Mg2 Sb1 Se2 in P6₃/mmc, hexagonal, in the unit cell of Mg₂SbTe₂ by LDA → computed bandgap energy 0.00 eV
Al1 Ga1 In1 P3 in P1, triclinic by PBEsol → computed bandgap energy 1.35 eV
LaPt2Zn in P63/mmc by PBEsol → computed bandgap energy 0.00 eV
alpha-cristobalite SiO2 in P43212, +6.75% shear strain between [001] and [100] by SCAN → computed bandgap energy 6.18 eV [lab value: unstrained SiO2 (amorphous, fused silica): band gap 9.0 eV (298 K)]
In3AlN4 in P3m1 by GW (G₀W₀@PBE) → computed bandgap energy 0.73 eV
Mg1 S2 in R3̄m, rhombohedral, shear strain of +4.5% between the [0001] and [11̄00] directions by GW (G₀W₀@PBE) → computed bandgap energy 2.40 eV
h-BN in P63/mmc, +1% biaxial strain in the (0001) plane by rev-vdW-DF2 → computed bandgap energy 3.41 eV [lab value: unstrained BN (hexagonal, P63/mmc): band gap 6.5 eV (approximate)]
4H-silicon carbide, biaxially strained by +0.75% in the (0001) plane by PBE → computed bandgap energy 2.24 eV [lab value: unstrained SiC (4H, P63mc): band gap 3.2 eV (indirect)]
As3 In4 P1 in Amm2, orthorhombic by HSEsol → computed bandgap energy 0.29 eV
Nb1 O4 V1 in Pmma, orthorhombic by HSE06 → computed bandgap energy 0.00 eV
Sb2Se2Te, sheet by HSE06 → computed bandgap energy 1.11 eV
Br1 Cl1 In1 Tl1 in P4mm, tetragonal by PBE0 → computed bandgap energy 3.03 eV
Be2 Sc1 Si2 Ta1 in P3̄m1, trigonal, under 4 GPa pressure by HSEsol → computed bandgap energy 0.00 eV
Pb₂ZrTiO₆ (PZT 50/50) in P4/mmm, tetragonal by r²SCAN+rVV10 → computed bandgap energy 2.02 eV
Mg3In2N4 in C2/c by RPBE → computed bandgap energy 0.26 eV
LaRhSn3 in I4mm by optB88-vdW → computed bandgap energy 0.00 eV
Hg2 Se1 Te1 in P3m1, trigonal, in the unit cell of Cd₂SeTe by PBE0 (remark: doubtful: the k-mesh, or the interpolation on it, may be too coarse) → computed bandgap energy 0.62 eV
Ge4 Si2 Ta3 in C2, monoclinic, shear strain of +0.75% between the [010] and [001] directions by PBEsol → computed bandgap energy 0.00 eV
SnGe2O6 in C2, +2% biaxial strain in the (010) plane by GW (G₀W₀@PBE) → computed bandgap energy 4.69 eV
Mn6PtAl2 in P-62m, at 15 GPa by SCAN (remark: doubtful) → computed bandgap energy 0.00 eV
B3 Ga1 N2 P2 in P3m1, trigonal by PBE0 → computed bandgap energy 1.82 eV
β-Bi₂Pd, +2.4% (001) biaxial strain, out-of-plane dimension fixed by PBE+D3(BJ) → computed bandgap energy 0.00 eV [lab value: unstrained Bi2Pd (I4/mmm): band gap 0 eV (a metal, no gap)]
PbPdO₂ (lead palladium oxide) in Imma, orthorhombic by PBEsol → computed bandgap energy 0.00 eV
O8 Ti3 Zr1 in Cmmm, orthorhombic by B3LYP → computed bandgap energy 3.71 eV
Nb3W4Mo in Cmm2, -1% biaxial strain in the (001) plane by PBE → computed bandgap energy 0.00 eV
C7 Pb1 Si4 in P6̄, hexagonal, uniaxial strain ∥ [11̄00]: -1.5% by LDA (remark: doubtful: the gap is so narrow that the bands may be crossed or inverted) → computed bandgap energy 0.13 eV
Ca1 O6 Ru2 Sr1 in Imm2, orthorhombic by revPBE → computed bandgap energy 0.00 eV
HfO2 in P42/nmc by HSEsol → computed bandgap energy 6.21 eV [lab value: HfO2 (phase not stated): band gap 5.8 eV (approximate value)]
In1 Se1 Te1 Tl1 in Ima2, orthorhombic, biaxially strained by +2% in the (010) plane by HSE06@PBE → computed bandgap energy 0.87 eV
SnO in P4/nmm, on the lattice of PbO by HSE06 → computed bandgap energy 1.62 eV [lab value: unstrained SnO (P4/nmm): band gap 0.7 eV (indirect, optical absorption)]
Ge3 N8 Si1 Zn4 in P1, triclinic, uniaxial strain ∥ [010]: +2.4% by r2SCAN → computed bandgap energy 2.36 eV
SnGeO4 in Cmmm, +2.25% shear strain between [010] and [001] by PBE0@PBE → computed bandgap energy 3.07 eV